compound  space group  case  method  remark  top optical phonon [cm⁻¹]  measured
C2 Hf1 Zr1  No. 123  -3.6% strain along [001], no Poisson relaxation  GGA-PBEsol  without LO-TO splitting  637  -
Hf1 O4 Ti1  No. 216  -  GGA-PBEsol  without LO-TO splitting  991  -
rock-salt RbCl  Fm-3m  -  DFT-LDA  without LO-TO splitting  138  RbCl (Fm-3m): highest zone-centre phonon = 118 cm⁻¹ (film, far-infrared transmission)
zincblende CdTe  No. 216  (001) biaxial strain, ε∥ = +2.4%, ε⊥ = 0  GGA-PBE  without LO-TO splitting  120  unstrained CdTe (F-43m): highest zone-centre phonon = 141 cm⁻¹ (Raman scattering)
Al1 Cl4 Li1  No. 112  -  GGA-PBE  without LO-TO splitting  488  Al1 Cl4 Li1 (orthorhombic oP12, defect wurtz-stannite type, Pmn21): highest zone-centre phonon = 523 cm⁻¹ (powder, FT-Raman)
MoSeTe  P-6m2  +3.6% biaxial strain in the (0001) plane, other dimensions held  DFT-LDA  without LO-TO splitting  319  -
Al1 Sb1  No. 59  -1.6% equibiaxial strain in (100)  GGA-PBEsol  without LO-TO splitting  240  unstrained Al1 Sb1 (F-43m): highest zone-centre phonon = 319 cm⁻¹ (infrared reststrahlen reflectivity)
β-Si3N4  P63/m  -0.8% biaxial strain in the (0001) plane  GGA-PBEsol  without LO-TO splitting  1053  unstrained Si3N4 (beta, P63/m): highest zone-centre phonon = 1045 cm⁻¹ (ceramic, 300 K, micro-Raman)
C4 Si3 Sn1  No. 215  ε_[111] = +1.6%, uniaxial  DFT-LDA  without LO-TO splitting  791  -
S1 Se1 Zn2  No. 115  (001) biaxial strain, ε∥ = +2%, ε⊥ = 0  GGA-PBE  without LO-TO splitting  254  -
ZrCo3B2  P6/mmm  -  GGA-PBEsol  without LO-TO splitting  677  -
Au1 F6 Li1  No. 148  -  SevenNet-0 (machine-learned potential)  without LO-TO splitting  572  -
Hf1 S4 Ti1  No. 7  -  PET-OMat-S (machine-learned potential)  without LO-TO splitting  375  -
1T-HfSe2  No. 164  ε_[11-20] = -1.5%, uniaxial  PBE+D3(BJ)  without LO-TO splitting  223  -
Ga1 N6 Y5  No. 8  -  PET-MAD-S 1.6 (machine-learned potential)  without LO-TO splitting  619  -
H4 Li3 Na1  No. 47  -1.5% equibiaxial strain in (100)  GGA-PBE  without LO-TO splitting  1181  -
Ge1 O2 Pb1  No. 129  -  DFT-LDA  without LO-TO splitting  517  -
O8 Sc1 Si2 Ta1  No. 119  -  DFT-LDA  without LO-TO splitting  1050  -
Au1 B1 Ni1  No. 31  -  SevenNet-l3i5 (machine-learned potential)  doubtful: it relaxed to a cell whose proportions differ from the given one's by over 8%; without LO-TO splitting  596  -
Ba4Ta2O9  P63/m  +2.4% biaxial strain in the (0001) plane, other dimensions held  PET-OMAD-S (machine-learned potential)  without LO-TO splitting  748  -
O2 Sn1 Zn1  No. 99  -  vdW-DF-cx  without LO-TO splitting  511  -
Cu2 S1 Se1  No. 160  -  GGA-PBEsol  without LO-TO splitting  316  -
Ge1 I5 La3  No. 2  -  PET-OMAD-S (machine-learned potential)  without LO-TO splitting  325  -
Al10 Mo1 Nb1  No. 149  -  PET-OMat-S (machine-learned potential)  without LO-TO splitting  373  -
Hf2 N6 Nb3 Ti1  No. 156  -  PET-OMAD-S (machine-learned potential)  without LO-TO splitting  598  -
Ga3 In2 P5  No. 160  under 4 GPa  PET-OMAD-S (machine-learned potential)  without LO-TO splitting  388  -
FeNi5  P-3m1  -  EAM (force field)  without LO-TO splitting  314  -
NaCl-type NaBr  -  -3.6% equibiaxial strain in (001)  AM05  without LO-TO splitting  165  NaBr (Fm-3m): highest zone-centre phonon = 135 cm⁻¹ (film, far-infrared transmission)
Al1 As2 Ga4 P3  No. 160  -  GFN1-xTB (tight binding)  without LO-TO splitting  367  -
Ni4 O5  No. 63  -  MACE-MPA-0 (machine-learned potential)  without LO-TO splitting  472  -
In2GaP3  Imm2  +2.25% shear strain between [010] and [001]  MACE-MPA-0 (machine-learned potential)  without LO-TO splitting  333  -
VN  P63/mmc  +1% biaxial strain in the (0001) plane, other dimensions held  GGA-PBEsol  without LO-TO splitting  705  -